DFT results

formula & symmetry & case & theory & remark & result & experimental value \\
\hline
BeCu2SnTe4 & No. 82 & - & r2SCAN+rVV10 & - & maximum directional lattice thermal conductivity at 300 K from the Boltzmann transport equation with r2SCAN 9.79 W/(m K) & - \\
CdGaInP4Sn & No. 16 & temperature: 300 & r2SCAN+rVV10 & - & maximum directional lattice thermal conductivity at 300 K from the Boltzmann transport equation with r2SCAN 26.59 W/(m K); isotropic average of the lattice thermal conductivity tensor at 300 K without isotopic disorder (phonon Boltzmann equation, r2SCAN meta-GGA) 28.13 W/(m K); four-phonon contribution to the total scattering rate of heat-carrying phonons at 300 K (BTE, r2SCAN) 20.4 %; phonon mean free path at 50% cumulative lattice thermal conductivity at 300 K (BTE, r2SCAN) 282.1 nm; aa component of the lattice thermal conductivity tensor at 300 K (BTE with r2SCAN force constants) 26.59 W/(m K); κ_L along b at 300 K (r2SCAN, phonon BTE) 24.88 W/(m K) & - \\
CdGa2P4Sn & No. 7 & - & r2SCAN+rVV10 & - & maximum directional lattice thermal conductivity at 300 K from the Boltzmann transport equation with r2SCAN 25.46 W/(m K) & - \\
GaO & No. 44 & - & r2SCAN & - & maximum directional lattice thermal conductivity at 300 K from the Boltzmann transport equation with r2SCAN 43.22 W/(m K) & - \\
YAsO4 & P21/c & - & r2SCAN & - & maximum directional lattice thermal conductivity at 300 K from the Boltzmann transport equation with r2SCAN 3.34 W/(m K); κ_lat/α_linear (r2SCAN, 300 K) 0.46 MW/m & - \\
AsGeSi2 & No. 164 & temperature: 300 & r2SCAN+D4 & - & maximum directional lattice thermal conductivity at 300 K from the Boltzmann transport equation with r2SCAN 58.68 W/(m K); isotropic average of the lattice thermal conductivity tensor at 300 K without isotopic disorder (phonon Boltzmann equation, r2SCAN meta-GGA) 44.61 W/(m K); four-phonon contribution to the total scattering rate of heat-carrying phonons at 300 K (BTE, r2SCAN) 7.4 %; phonon mean free path at 50% cumulative lattice thermal conductivity at 300 K (BTE, r2SCAN) 192.1 nm; aa component of the lattice thermal conductivity tensor at 300 K (BTE with r2SCAN force constants) 58.68 W/(m K); κ_L along b at 300 K (r2SCAN, phonon BTE) 58.68 W/(m K) & - \\
ordered Hg0.5Zn0.5Se & No. 33 & - & r2SCAN+rVV10 & - & maximum directional lattice thermal conductivity at 300 K from the Boltzmann transport equation with r2SCAN 0.78 W/(m K) & - \\
GaS & No. 166 & - & r2SCAN+rVV10 & - & maximum directional lattice thermal conductivity at 300 K from the Boltzmann transport equation with r2SCAN 33.02 W/(m K) & - \\
AsCs3Te3 & No. 160 & - & r2SCAN+rVV10 & - & maximum directional lattice thermal conductivity at 300 K from the Boltzmann transport equation with r2SCAN 0.81 W/(m K) & - \\
B2Se4Zn & No. 82 & temperature: 300, grain: 20 & r2SCAN & - & maximum directional lattice thermal conductivity at 300 K from the Boltzmann transport equation with r2SCAN 14.42 W/(m K); isotropic average of the lattice thermal conductivity tensor at 300 K without isotopic disorder (phonon Boltzmann equation, r2SCAN meta-GGA) 13.45 W/(m K); four-phonon contribution to the total scattering rate of heat-carrying phonons at 300 K (BTE, r2SCAN) 3.4 %; phonon mean free path at 50% cumulative lattice thermal conductivity at 300 K (BTE, r2SCAN) 113.7 nm; aa component of the lattice thermal conductivity tensor at 300 K (BTE with r2SCAN force constants) 11.81 W/(m K); κ_L along b at 300 K (r2SCAN, phonon BTE) 11.81 W/(m K) & - \\
BaCsSe4V & No. 62 & temperature: 300 & r2SCAN & - & maximum directional lattice thermal conductivity at 300 K from the Boltzmann transport equation with r2SCAN 0.31 W/(m K); isotropic average of the lattice thermal conductivity tensor at 300 K without isotopic disorder (phonon Boltzmann equation, r2SCAN meta-GGA) 0.23 W/(m K); four-phonon contribution to the total scattering rate of heat-carrying phonons at 300 K (BTE, r2SCAN) 22.2 %; phonon mean free path at 50% cumulative lattice thermal conductivity at 300 K (BTE, r2SCAN) 2.5 nm; aa component of the lattice thermal conductivity tensor at 300 K (BTE with r2SCAN force constants) 0.18 W/(m K); κ_L along b at 300 K (r2SCAN, phonon BTE) 0.31 W/(m K) & - \\
Li5SrMgBi2Sb & R3m & temperature: 300 & r2SCAN+rVV10 & - & maximum directional lattice thermal conductivity at 300 K from the Boltzmann transport equation with r2SCAN 1.75 W/(m K); isotropic average of the lattice thermal conductivity tensor at 300 K without isotopic disorder (phonon Boltzmann equation, r2SCAN meta-GGA) 1.55 W/(m K); four-phonon contribution to the total scattering rate of heat-carrying phonons at 300 K (BTE, r2SCAN) 18.6 %; phonon mean free path at 50% cumulative lattice thermal conductivity at 300 K (BTE, r2SCAN) 25.3 nm; aa component of the lattice thermal conductivity tensor at 300 K (BTE with r2SCAN force constants) 1.75 W/(m K); κ_L along b at 300 K (r2SCAN, phonon BTE) 1.75 W/(m K) & - \\
Be2GeN4Si & No. 7 & - & r2SCAN & - & maximum directional lattice thermal conductivity at 300 K from the Boltzmann transport equation with r2SCAN 77.21 W/(m K) & - \\
Al3As4InSeZn & No. 160 & temperature: 300 & r2SCAN & - & maximum directional lattice thermal conductivity at 300 K from the Boltzmann transport equation with r2SCAN 19.01 W/(m K); isotropic average of the lattice thermal conductivity tensor at 300 K without isotopic disorder (phonon Boltzmann equation, r2SCAN meta-GGA) 15.62 W/(m K); four-phonon contribution to the total scattering rate of heat-carrying phonons at 300 K (BTE, r2SCAN) 13.4 %; phonon mean free path at 50% cumulative lattice thermal conductivity at 300 K (BTE, r2SCAN) 89.9 nm; aa component of the lattice thermal conductivity tensor at 300 K (BTE with r2SCAN force constants) 19.01 W/(m K); κ_L along b at 300 K (r2SCAN, phonon BTE) 19.01 W/(m K) & - \\
Cu2LiSe4V & No. 111 & temperature: 300 & r2SCAN & - & maximum directional lattice thermal conductivity at 300 K from the Boltzmann transport equation with r2SCAN 8.31 W/(m K); isotropic average of the lattice thermal conductivity tensor at 300 K without isotopic disorder (phonon Boltzmann equation, r2SCAN meta-GGA) 7.12 W/(m K); four-phonon contribution to the total scattering rate of heat-carrying phonons at 300 K (BTE, r2SCAN) 20.6 %; phonon mean free path at 50% cumulative lattice thermal conductivity at 300 K (BTE, r2SCAN) 107.8 nm; aa component of the lattice thermal conductivity tensor at 300 K (BTE with r2SCAN force constants) 8.31 W/(m K); κ_L along b at 300 K (r2SCAN, phonon BTE) 8.31 W/(m K) & - \\
AlBa2KTe4 & No. 62 & temperature: 300 & r2SCAN+rVV10 & - & maximum directional lattice thermal conductivity at 300 K from the Boltzmann transport equation with r2SCAN 0.39 W/(m K); isotropic average of the lattice thermal conductivity tensor at 300 K without isotopic disorder (phonon Boltzmann equation, r2SCAN meta-GGA) 0.37 W/(m K); four-phonon contribution to the total scattering rate of heat-carrying phonons at 300 K (BTE, r2SCAN) 16.7 %; phonon mean free path at 50% cumulative lattice thermal conductivity at 300 K (BTE, r2SCAN) 5.5 nm; aa component of the lattice thermal conductivity tensor at 300 K (BTE with r2SCAN force constants) 0.37 W/(m K); κ_L along b at 300 K (r2SCAN, phonon BTE) 0.39 W/(m K) & - \\
As2GaGe2LiSi5 & No. 157 & temperature: 300 & r2SCAN+rVV10 & - & maximum directional lattice thermal conductivity at 300 K from the Boltzmann transport equation with r2SCAN 16.17 W/(m K); isotropic average of the lattice thermal conductivity tensor at 300 K without isotopic disorder (phonon Boltzmann equation, r2SCAN meta-GGA) 12.01 W/(m K); four-phonon contribution to the total scattering rate of heat-carrying phonons at 300 K (BTE, r2SCAN) 10.8 %; phonon mean free path at 50% cumulative lattice thermal conductivity at 300 K (BTE, r2SCAN) 93.3 nm; aa component of the lattice thermal conductivity tensor at 300 K (BTE with r2SCAN force constants) 16.17 W/(m K); κ_L along b at 300 K (r2SCAN, phonon BTE) 16.17 W/(m K) & - \\
pyrochlore Ge2O7Y2 & - & temperature: 300 & r2SCAN & - & maximum directional lattice thermal conductivity at 300 K from the Boltzmann transport equation with r2SCAN 7.64 W/(m K); isotropic average of the lattice thermal conductivity tensor at 300 K without isotopic disorder (phonon Boltzmann equation, r2SCAN meta-GGA) 7.67 W/(m K); four-phonon contribution to the total scattering rate of heat-carrying phonons at 300 K (BTE, r2SCAN) 6.8 %; phonon mean free path at 50% cumulative lattice thermal conductivity at 300 K (BTE, r2SCAN) 51.2 nm; aa component of the lattice thermal conductivity tensor at 300 K (BTE with r2SCAN force constants) 7.64 W/(m K); κ_L along b at 300 K (r2SCAN, phonon BTE) 7.64 W/(m K) & - \\
ScIr(BO3)2 & R-3 & temperature: 300 & r2SCAN & - & maximum directional lattice thermal conductivity at 300 K from the Boltzmann transport equation with r2SCAN 25.29 W/(m K); isotropic average of the lattice thermal conductivity tensor at 300 K without isotopic disorder (phonon Boltzmann equation, r2SCAN meta-GGA) 22.86 W/(m K); four-phonon contribution to the total scattering rate of heat-carrying phonons at 300 K (BTE, r2SCAN) 2.5 %; phonon mean free path at 50% cumulative lattice thermal conductivity at 300 K (BTE, r2SCAN) 71.5 nm; aa component of the lattice thermal conductivity tensor at 300 K (BTE with r2SCAN force constants) 25.29 W/(m K); κ_L along b at 300 K (r2SCAN, phonon BTE) 25.29 W/(m K) & - \\
BO19Ta7 & No. 6 & temperature: 300 & r2SCAN & - & maximum directional lattice thermal conductivity at 300 K from the Boltzmann transport equation with r2SCAN 7.47 W/(m K); isotropic average of the lattice thermal conductivity tensor at 300 K without isotopic disorder (phonon Boltzmann equation, r2SCAN meta-GGA) 3.53 W/(m K); four-phonon contribution to the total scattering rate of heat-carrying phonons at 300 K (BTE, r2SCAN) 13.2 %; phonon mean free path at 50% cumulative lattice thermal conductivity at 300 K (BTE, r2SCAN) 10.3 nm; aa component of the lattice thermal conductivity tensor at 300 K (BTE with r2SCAN force constants) 1.75 W/(m K); κ_L along b at 300 K (r2SCAN, phonon BTE) 7.47 W/(m K) & - \\
Mg3S4V & No. 166 & temperature: 300 & r2SCAN+rVV10 & without scattering by spins & maximum directional lattice thermal conductivity at 300 K from the Boltzmann transport equation with r2SCAN 11.01 W/(m K); isotropic average of the lattice thermal conductivity tensor at 300 K without isotopic disorder (phonon Boltzmann equation, r2SCAN meta-GGA) 10.80 W/(m K); aa component of the lattice thermal conductivity tensor at 300 K (BTE with r2SCAN force constants) 11.01 W/(m K); κ_L along b at 300 K (r2SCAN, phonon BTE) 11.01 W/(m K); lattice thermal conductivity κ_L in the c direction at 300 K from the phonon BTE with the r2SCAN functional 9.29 W/(m K) & - \\
rhombohedral YOF & R-3m & temperature: 300, grain: 20 & r2SCAN & - & maximum directional lattice thermal conductivity at 300 K from the Boltzmann transport equation with r2SCAN 8.47 W/(m K); isotropic average of the lattice thermal conductivity tensor at 300 K without isotopic disorder (phonon Boltzmann equation, r2SCAN meta-GGA) 7.60 W/(m K); four-phonon contribution to the total scattering rate of heat-carrying phonons at 300 K (BTE, r2SCAN) 5.0 %; phonon mean free path at 50% cumulative lattice thermal conductivity at 300 K (BTE, r2SCAN) 20.4 nm; aa component of the lattice thermal conductivity tensor at 300 K (BTE with r2SCAN force constants) 8.47 W/(m K); κ_L along b at 300 K (r2SCAN, phonon BTE) 8.47 W/(m K) & - \\
SbSiTe3 & No. 148 & temperature: 300 & r2SCAN+rVV10 & - & maximum directional lattice thermal conductivity at 300 K from the Boltzmann transport equation with r2SCAN 2.70 W/(m K); isotropic average of the lattice thermal conductivity tensor at 300 K without isotopic disorder (phonon Boltzmann equation, r2SCAN meta-GGA) 2.07 W/(m K); four-phonon contribution to the total scattering rate of heat-carrying phonons at 300 K (BTE, r2SCAN) 7.4 %; phonon mean free path at 50% cumulative lattice thermal conductivity at 300 K (BTE, r2SCAN) 32.7 nm; aa component of the lattice thermal conductivity tensor at 300 K (BTE with r2SCAN force constants) 2.70 W/(m K); κ_L along b at 300 K (r2SCAN, phonon BTE) 2.70 W/(m K) & thermal conductivity = 1 W/(m K) (polycrystal, 310 K, less the electrons' part) \\
Cd2Ga2KRb4Se8Tl & No. 7 & - & r2SCAN & - & maximum directional lattice thermal conductivity at 300 K from the Boltzmann transport equation with r2SCAN 0.33 W/(m K) & - \\